crystal  space group  system  functional  result  measured
wurtzite GaN  P63mc  -  LDA  C$_{33}$ 402.9 GPa; C$_{44}$ 93.61 GPa; Poisson's ratio ν$_{H}$ in the Hill approximation 0.267; Vickers hardness (empirical model) 16.59 GPa; polycrystalline P-wave velocity 7.448 km s⁻¹; isotropic aggregate V$_{S}$ 4.202 km s⁻¹  C33 398 GPa (single crystal, 300 K), C44 105 GPa (wurtzite), Poisson's ratio 0.23 (wurtzite), nanoindentation hardness 15.5 GPa (wurtzite, 300 K), longitudinal speed of sound 7.8 km/s (from the single-crystal elastic constants), transverse speed of sound 4.444 km/s (single crystal, average of measured single-crystal elastic constants)
hafnium titanate (HfTiO$_{4}$)  Pc  -0.5% uniaxial strain along [100]  MACE-MPA-0+D3(BJ) (machine-learned potential)  atomic volume 10.8 Å^3/atom  -
WMo$_{2}$VTe$_{8}$  Pm  +1.2% biaxial strain in the (001) plane  PBE+D3(BJ)  atomic volume 24.2 Å^3/atom  -
In$_{3}$GaO$_{6}$  R3  +4.5% shear strain between [11-20] and [0001]  PBE  strain energy 4.595 meV per atom; τ$_{shear}$ 2.615 GPa  -
Ca2RuSnO6  P4/mmm  -  MACE-MPA-0 (machine-learned potential)  enthalpy of formation -1.99 eV per atom  -
4H-zinc sulfide  P6$_{3}$mc  -0.8% biaxial strain in the (10-10) plane  PBE+D4  theoretical electronic band gap 2.30 eV  unstrained ZnS (4H, P63mc): band gap 3.85 eV
InGaP2  Pmn21  -  PBEsol  lattice constant a 3.982 Å; lattice parameter b 6.941 Å; lattice parameter c 6.540 Å; theoretical density 4.528 g/cm^3; mean nearest-neighbor separation 2.397 Å; shortest Ga nearest-neighbour distance 2.345 Å  -
WMoN$_{3}$F$_{3}$  Cm  -  rev-vdW-DF2  electronic density of states near the Fermi level (within about 0.2 eV) 0.395 states/eV per atom  -